[r²SCAN+rVV10] wurtzite InSb: volume = 34.7 Å³ per atom; vs experiment: InSb (F-43m): volume 33.98 Å³/atom (diffraction)
[r2SCAN meta-GGA] Be2Co (space group Fd-3m, cubic): volume = 8.3 Å³ per atom
[r²SCAN+U+rVV10] CuFMnO3 (space group C2/m, monoclinic): shear modulus = 91 GPa, Young's modulus = 234 GPa
[r2SCAN meta-GGA] Ca3O4Zn (space group R-3c, rhombohedral): density = 3.94 g/cm³, energy above competing phases = 159 meV/atom, cohesive energy = 5.05 eV/atom
[rev-vdW-DF2] Au3RbSe2 (space group P-3m1, trigonal): density = 8.13 g/cm³, energy above competing phases = 5 meV/atom
[r2SCAN meta-GGA] Fe8Ga2Ge(20-1) (space group C2/m, monoclinic): surface energy = 1.66 J/m²
[r2SCAN meta-GGA] Ti4GaC3 (space group P63/mmc), (10-10) surface: surface energy = 2.12 J/m²
[r2SCAN meta-GGA] RbTl2NbO4 (space group Imm2), (001) surface: surface energy = 0.31 J/m²
[r²SCAN+rVV10] GaHfRh (space group Pnma, orthorhombic): formation energy = -0.84 eV per atom
[r2SCAN meta-GGA] Se5Tl2(31-1) (space group C2/m, monoclinic) (remark: perhaps lowered by a distortion): surface energy = 0.14 J/m²
[DD-r²SCANH with spin-orbit coupling] CuInS5Zn3 (space group P1, triclinic): computed band gap = 2.51 eV
[r2SCAN meta-GGA] ZrRhGa (space group P-62m): density = 8.62 g/cm³, energy above competing phases = -28 meV/atom, cohesive energy = 5.54 eV/atom, states at Fermi level = 0.51 per eV per atom